Computed values

When ordered Mg0.5Zn0.5S [Cm] is calculated with optB86b-vdW (remark: doubtful: it includes the strain energy of another functional's geometry), the formation energy is -1.23 eV per atom.
When Ba3GaO [Pm-3m] is calculated with MACE-MPA-0 (machine-learned potential), the formation energy is -1.17 eV per atom.
When Nb2Ti2GeSi [P4mm] is calculated with MACE-MPA-0 (machine-learned potential), the formation energy is -0.57 eV per atom.
We ran r²SCAN+D3(BJ) on MgPtO3 [R3c] and found that its formation energy is -1.60 eV per atom.
We ran MACE-MPA-0+D3(BJ) (machine-learned potential) on Ca2Bi2AlBO8 [Cm] and found that its formation energy is -2.43 eV per atom.
We ran WC on Sr2LuAsO6 [C2/m] (remark: doubtful: it includes the strain energy of another functional's geometry) and found that its formation energy is -2.67 eV per atom.
We ran SevenNet-l3i5 (machine-learned potential) on NaMgCuF6 [P312] and found that its formation energy is -2.46 eV per atom.
When Mn2FeIn [F-43m] is calculated with MACE-MPA-0 (machine-learned potential) (remark: not the ground state), the formation energy is 0.24 eV per atom.
We ran PET-OMAD-S (machine-learned potential) on Ta4TiW5 [P4/mmm] and found that its formation energy is -0.04 eV per atom.
We ran vdW-DF-cx on HgSc2SeTe3 [P1] and found that its formation energy is -0.81 eV per atom.
We ran LDA on ScZrAl4 [F-43m] and found that its formation energy is -0.53 eV per atom.
When Pb4Zn2Se3Te3 [Cm] is calculated with AM05 (remark: doubtful: it includes the strain energy of another functional's geometry), the formation energy is -0.37 eV per atom.
We ran SevenNet-l3i5 (machine-learned potential) on lanthanum niobate [Cmc21] and found that its formation energy is -3.05 eV per atom.
When Ge2Bi2Se5 [R3m] is calculated with rev-vdW-DF2, the formation energy is -0.32 eV per atom.
We ran PET-MAD-S 1.6 (machine-learned potential) on YNbSn [P4/nmm] and found that its formation energy is -0.56 eV per atom.
We ran r2SCAN on AgGaGeSe4 [I-4] and found that its formation energy is -0.45 eV per atom.
We ran r²SCAN+rVV10+SOC on PbSc2S4 [R-3m] and found that its formation energy is -1.72 eV per atom.
When SrMgAg2AlIn [C2/m] is calculated with PBEsol, the formation energy is -0.27 eV per atom.
We ran WC on Mg3SSe2 [P3m1] and found that its formation energy is -1.34 eV per atom.
When K3NaN4Br2 [Cm] is calculated with r²SCAN+SOC (remark: doubtful: it includes the strain energy of another functional's geometry), the formation energy is -0.86 eV per atom.
We ran LDA on double perovskite LiBa2ReO6 [Fm-3m] (remark: doubtful: it includes the strain energy of another functional's geometry) and found that its formation energy is -2.72 eV per atom.
Experiment gives V3Si (cubic, Pm-3n) a formation enthalpy of -150.7 kJ/mol. We ran r2SCAN on trivanadium silicide [P4/mmm] and found that its formation energy is -0.35 eV per atom.
As measured, Sn2S3 (Pnma) has a formation enthalpy of -254 kJ/mol (at 298 K, by Knudsen effusion). We ran LDA on tin sesquisulfide [R-3m] and found that its formation energy is -0.48 eV per atom.
When TaTi2C [P63/mmc] is calculated with OFR2 (remark: doubtful: it includes the strain energy of another functional's geometry), the formation energy is -0.49 eV per atom.
When ZrSi2O6 [P-31m] is calculated with PBEsol, the formation energy is -3.06 eV per atom.
When Pb5HgSe4Te2 [P-6m2] is calculated with PBEsol, the formation energy is -0.28 eV per atom.
We ran r2SCAN on La2P [Pnnm] and found that its formation energy is -1.10 eV per atom.
When ordered Sc0.5Ga0.5N [Pmc21] is calculated with LDA, the formation energy is -1.52 eV per atom.
We ran PBEsol on CsTiO6Br [P312] and found that its formation energy is -1.20 eV per atom.
When strontium hexafluorozirconate [Fm-3m] is calculated with HSE06, the formation energy is -4.03 eV per atom.
We ran LDA on ordered Ge0.5Si0.5O2 [C2221] and found that its formation energy is -2.42 eV per atom.
When Gd3ScS [Pm-3m] is calculated with PBEsol, the formation energy is -0.65 eV per atom.